Calculated properties

Crystal, Symmetry, Functional, Remark, Result, lab value
SrMnSi4O10, P4/ncc, DFT-HSE06, -, calculated minimum direct band gap 3.74 eV, -
monoclinic Ag1 Bi2 O8 Pu1, "C2/m, no. 12", DFT-HSE06, -, calculated minimum direct band gap 0.65 eV, -
orthorhombic I1 Se1 U1, "Pmmn, no. 59", DFT-HSE06, -, calculated minimum direct band gap 1.63 eV, -
triclinic C24H30N8O6S2, "P-1, no. 2", r2SCAN+rVV10, -, calculated minimum direct band gap 1.72 eV, -
triclinic C10H12MnO4P, "P-1, no. 2", DFT-HSE06, -, calculated minimum direct band gap 4.43 eV; calculated band gap in the presence of spin-orbit coupling 4.41 eV, -
half-Heusler ThRhSb, -, DFT-HSE06, -, calculated minimum direct band gap 1.66 eV; calculated band gap in the presence of spin-orbit coupling 1.15 eV; calculated minimum direct band gap with spin-orbit coupling 1.61 eV, -
monoclinic Cl5 Cs1 Li1 U1, "C2/c, no. 15", DFT-HSE06, -, calculated minimum direct band gap 3.10 eV, -
orthorhombic Cu2 K1 S4 V1, "Ama2, no. 40", DFT-HSE06, -, calculated minimum direct band gap 2.16 eV; calculated band gap in the presence of spin-orbit coupling 2.10 eV, -
triclinic Cr1 O3 V1, "P1, no. 1", DFT-HSE06, -, calculated minimum direct band gap 2.67 eV, -
orthorhombic As2 Mn1 Sr2, "Ibam, no. 72", DFT-HSE06, -, calculated minimum direct band gap 1.81 eV, -
triclinic C20H12AgN3O3, "P-1, no. 2", r2SCAN+rVV10, -, calculated minimum direct band gap 2.17 eV, -
cubic Ag1 Mg1 P1, "F-43m, no. 216", DFT-HSE06, -, calculated minimum direct band gap 0.74 eV; calculated band gap in the presence of spin-orbit coupling 0.70 eV, -
triclinic C14H13BrHgI2N4, "P-1, no. 2", r2SCAN+rVV10, -, calculated minimum direct band gap 3.47 eV; calculated band gap in the presence of spin-orbit coupling 3.29 eV, -
BaThWN4, P21/m, DFT-r2SCAN, -, calculated minimum direct band gap 2.71 eV; calculated band gap in the presence of spin-orbit coupling 2.71 eV, -
trigonal Cs1 F6 Pb1 Sc1, "P312, no. 149", DFT-HSE06, -, calculated minimum direct band gap 6.43 eV; calculated band gap in the presence of spin-orbit coupling 5.79 eV; calculated minimum direct band gap with spin-orbit coupling 5.90 eV, -
Rb2NaNpO4, P2/m, DFT-HSE06, -, calculated minimum direct band gap 3.47 eV, -
LiAgUCl6, P-31c, DFT-HSE06, -, calculated minimum direct band gap 3.09 eV, -
ErICl2, C2/m, r2SCAN+rVV10, 4f levels left out, calculated minimum direct band gap 4.05 eV; calculated band gap in the presence of spin-orbit coupling 3.64 eV; calculated minimum direct band gap with spin-orbit coupling 3.85 eV, -
trigonal F6 Mn1 Ni2, "P-31m, no. 162", DFT-HSE06, -, calculated minimum direct band gap 5.13 eV, -
rhombohedral Mg1 Mn1 S8 Sc4, "R3m, no. 160", DFT-HSE06, -, calculated minimum direct band gap 2.42 eV, -
RbK3Mg2Sn2, Pm, DFT-HSE06, -, calculated minimum direct band gap 0.77 eV; calculated band gap in the presence of spin-orbit coupling 0.45 eV; calculated minimum direct band gap with spin-orbit coupling 0.73 eV, -
cubic Ba2 O6 Pd1 Ti1, "Fm-3m, no. 225", DFT-HSE06, -, calculated minimum direct band gap 2.09 eV; calculated band gap in the presence of spin-orbit coupling 2.05 eV, -
rhombohedral In3 Na3 O8 Ru1, "R-3m, no. 166", DFT-HSE06, -, calculated minimum direct band gap 2.13 eV, -
C40H28O2P2, P-1, DFT-HSE06, -, calculated minimum direct band gap 2.99 eV; calculated band gap in the presence of spin-orbit coupling 2.99 eV, -
monoclinic As8 Ca5, "C2/m, no. 12", DFT-HSE06, -, calculated minimum direct band gap 1.43 eV; calculated band gap in the presence of spin-orbit coupling 1.13 eV, -
CsYSeS, P-3m1, DFT-HSE06, -, calculated minimum direct band gap 3.41 eV; calculated band gap in the presence of spin-orbit coupling 2.41 eV; calculated minimum direct band gap with spin-orbit coupling 3.31 eV, -
monoclinic Ag2 Br2 C1 O2, "C2/m, no. 12", DFT-HSE06, -, calculated minimum direct band gap 3.01 eV; calculated band gap in the presence of spin-orbit coupling 2.92 eV, -
orthorhombic B1 Cs1 Na2 O3, "Pmmn, no. 59", DFT-HSE06, -, calculated minimum direct band gap 5.27 eV; calculated band gap in the presence of spin-orbit coupling 5.20 eV, -
triclinic Eu3 F2 K9 O32 Si12, "P-1, no. 2", DFT-HSE06, -, calculated minimum direct band gap 4.07 eV, -
Ca3AlAs3, Pnma, DFT-HSE06, -, calculated minimum direct band gap 1.35 eV; calculated band gap in the presence of spin-orbit coupling 1.28 eV, -
zircon-type lanthanum(III) phosphate, -, DFT-HSE06, -, calculated minimum direct band gap 7.29 eV; calculated band gap in the presence of spin-orbit coupling 7.30 eV, "LaPO4 (P21/c): band gap = 8.7 eV, optical gap = 8.0 eV (host exciton creation energy near 10 K)"
C14H28Al4B2Br14N4, P-1, DFT-HSE06, -, calculated minimum direct band gap 3.64 eV; calculated band gap in the presence of spin-orbit coupling 3.63 eV, -